DFT results

Task: estimate the PBE result for tetragonal potassium gadolinium chromium oxide KGdCr2O6 [P4/mmm] (-1.5% isotropic strain within the (001) plane).
Answer: net spin moment 1.1 μB/atom

Task: estimate the r²SCAN result for cubic Ce3Tl intermetallic [Pm-3m].
Answer: net spin moment 1.0 μB/atom

Q: What does r²SCAN give for Na5CoO4 [Pmn21]?
A: The net spin moment is 0.0 μB/atom.

Q: What does PBE give for YTi2Co3Si3 [Amm2]?
A: The net spin moment is 0.0 μB/atom.

Q: What does PBE give for trigonal Ru2CoNi intermetallic [P3m1]?
A: The net spin moment is 0.5 μB/atom.

As measured, unstrained BaYMn2O5 (P4/nmm) has a saturation moment per atom of 0.1056 μB (powder, magnetization).
Task: estimate the BLYP result for tetragonal barium yttrium manganese oxide BaYMn2O5 [P4/mmm] (+2.4% [001] uniaxial strain) (remark: not the ground state).
Answer: net spin moment 0.9 μB/atom

Task: estimate the vdW-DF-cx result for rhombohedral titanium manganese oxide TiMn3O6 [R3].
Answer: net spin moment 0.3 μB/atom

Task: estimate the LDA result for HfFe6Ga6 [Immm] (-1.5% biaxial strain in the (001) plane).
Answer: net spin moment 0.7 μB/atom

Task: estimate the PBE+U result for cubic europium cobalt antimonide Eu3Co3Sb4 [I-43d].
Answer: net spin moment 2.4 μB/atom

Q: What does PBEsol give for orthorhombic manganese silicon nitride [Pna21] (-0.5% isotropic strain within the (010) plane)?
A: The net spin moment is 0.0 μB/atom.

Task: estimate the r²SCAN result for CoIr2 [P-3m1] (+3% biaxial strain in the (0001) plane, other dimensions held).
Answer: net spin moment 0.6 μB/atom

Q: What does PBEsol give for trigonal In2MnGeTe5 [P3m1]?
A: The net spin moment is 0.5 μB/atom.

Q: What does PBE+U give for EuY2ReC7 [Cmcm]?
A: The net spin moment is 0.7 μB/atom.

Q: What does PBE give for orthorhombic VPt2Si2Ge [Fmmm]?
A: The net spin moment is 0.0 μB/atom.

Task: estimate the PBEsol result for tetragonal lithium molybdenum oxide Li4MoO4 [I4/m].
Answer: net spin moment 0.1 μB/atom

As measured, unstrained BaFeO3 (cubic perovskite, Pm-3m) has a saturation moment per atom of 0.7 μB (powder, in a saturating field, magnetisation).
Q: What does PBEsol give for cubic BaFeO3 (-1% isotropic strain within the (001) plane)?
A: The net spin moment is 0.7 μB/atom.

Q: What does PBEsol give for monoclinic zirconium tin molybdenum telluride Zr2SnMoTe8 [P2/m] (remark: not the ground state)?
A: The net spin moment is 0.1 μB/atom.

Q: What does PBEsol give for orthorhombic niobium vanadium nitride Nb2VN3 [Immm] (at a pressure of 3 GPa)?
A: The net spin moment is 0.1 μB/atom.

Q: What does r²SCAN give for monoclinic manganese chromium tantalum oxide Mn2Cr2Ta2O9 [C2/c]?
A: The net spin moment is 1.2 μB/atom.

Task: estimate the PBE result for hexagonal LaOs3Pb2 intermetallic [P6/mmm] (remark: doubtful).
Answer: net spin moment 0.1 μB/atom

Q: What does LDA give for a two-dimensional crystal of chromium niobium sulfide CrNbS4 (lattice fixed to that of CrNbSe4)?
A: The net spin moment is 0.4 μB/atom.

As measured, unstrained Sc2MnSe4 (Fd-3m) has a saturation moment per atom of 0.6786 μB (single crystal, in a saturating field, 0.5 K, pulsed-field magnetization to 23 T).
Q: What does r²SCAN give for spinel Sc2MnSe4 (-3% [001] uniaxial strain)?
A: The net spin moment is 0.7 μB/atom.

Q: What does PBE give for rhombohedral lithium cobalt iron germanide LiCo3Fe3Ge4 [R3m] (-0.5% isotropic strain within the (11-20) plane)?
A: The net spin moment is 0.5 μB/atom.

Q: What does revPBE give for orthorhombic strontium niobium ruthenium oxide Sr3NbRu2O9 [Cmmm] (+2% isotropic strain within the (001) plane)?
A: The net spin moment is 0.2 μB/atom.

Task: estimate the optB86b-vdW result for orthorhombic ruthenium cobalt hydride RuCoH3 [Cmcm] (lattice fixed to that of ZrCoH3).
Answer: net spin moment 0.5 μB/atom

Task: estimate the PBE result for trigonal CeOTe [P3m1] (+1.6% isotropic strain within the (11-20) plane).
Answer: net spin moment 0.0 μB/atom

Q: What does r²SCAN give for InZnVO4 [P2221]?
A: The net spin moment is 0.1 μB/atom.

Q: What does RPBE give for rhombohedral bismuth iron aluminum oxide Bi2FeAlO6 [R3] (remark: not the ground state)?
A: The net spin moment is 0.5 μB/atom.

Q: What does LDA give for a two-dimensional crystal of TiVP2S6?
A: The net spin moment is 0.1 μB/atom.

Task: estimate the r²SCAN result for cubic NiAu4 intermetallic [Im-3m] (lattice fixed to that of NiHg4).
Answer: net spin moment 0.1 μB/atom

Task: estimate the WC result for orthorhombic Cu3Co5 intermetallic [Pmm2].
Answer: net spin moment 1.0 μB/atom

Task: estimate the LDA result for monoclinic iron(III) tantalate [C2/m].
Answer: net spin moment 0.8 μB/atom